Computed values

## tetragonal CaRhO2S [P4/mmm]
GGA-PBE results
density of states within about 0.2 eV of the Fermi level: 1.014 states/eV per atom

## YSiGeNbS8 [I-4m2]
MACE-MPA-0 (machine-learned potential) results
elastic constant C44: 33.56 GPa
Poisson's ratio (Hill average): 0.321
longitudinal speed of sound in a polycrystal: 5.408 km/s
transverse speed of sound in a polycrystal: 2.776 km/s
elastic Debye temperature: 328.1 K

## trigonal GaB3N2As2 [P3m1]
GFN1-xTB (tight binding) results
remark: without LO-TO splitting
highest zone-center phonon frequency: 800 cm⁻¹

## trigonal Na2PtC2 [P-3m1]
MACE-MPA-0 (machine-learned potential) results
volume: 19 Å³ per atom

## TaWMo2 [P2/m], -1% biaxial strain in the (001) plane
r²SCAN results
lattice constant a: 2.747 Å
lattice constant b: 4.445 Å
lattice constant c: 5.341 Å
density: 14.37 g/cm³
mean distance to the nearest neighbour: 2.733 Å
shortest distance from Mo to its first shell of neighbours: 2.728 Å

## cubic strontium titanate, (001) biaxial strain, ε = -1.6%
rigid-ion Morse (force field) results
energy relative to the unstrained cell: 5.217 meV/atom
mean in-plane stress, positive in tension: -4.444 GPa

## graphite (carbon) [P63/mmc], (0001) biaxial strain, ε = +3%
GFN1-xTB (tight binding) results
energy relative to the unstrained cell: 66.01 meV/atom
mean in-plane stress, positive in tension: 38.65 GPa

## WRuSi4 [C2/m]
DFT-LDA results
formation energy: -0.4 eV per atom

## tetragonal TlNaI2 [P4/mmm]
DFT-LDA results
hole mass (harmonic mean over directions): 0.534 m_e

## Cu [Fm-3m]
DFT-LDA results
density of states within about 0.2 eV of the Fermi level: 0.277 states/eV per atom
mean Fermi velocity: 11.57 10⁵ m/s
shear modulus (Hill average): 70.85 GPa
Young's modulus (Hill average): 190.1 GPa
elastic constant C11: 248.5 GPa
elastic constant C12: 175.4 GPa
experimental value: shear modulus 46 GPa (99.90% pure), Young's modulus 120 GPa (hard drawn), C11 168.4 GPa (single crystal, 300 K), C12 121 GPa (single crystal, 300 K)

## platinum disulfide (PtS2), ultrathin sheet
HSE results
ionization potential: 7.1 eV

## hexagonal tungsten carbide (WC) [P63mc]
GGA-PBEsol results
formation energy: 0.5 eV per atom
experimental value: WC (hexagonal, P-6m2): formation enthalpy -41 kJ/mol

## orthorhombic Ti3MoAl8 [Amm2], -0.75% uniaxial deformation along [100]
GGA-PBEsol results
volume: 15 Å³ per atom

## orthorhombic TiNbO4 [Cmmm]
GGA-PBEsol results
formation energy: -2.9 eV per atom

## tetragonal SrCaCu2Se4 [P4/mmm], (100) biaxial strain, ε = -2.25%
GGA-PBE results
volume: 24 Å³ per atom

## monoclinic TaWCN [Cm], +4.5% uniaxial deformation along [010]
GGA-PBEsol results
volume: 11 Å³ per atom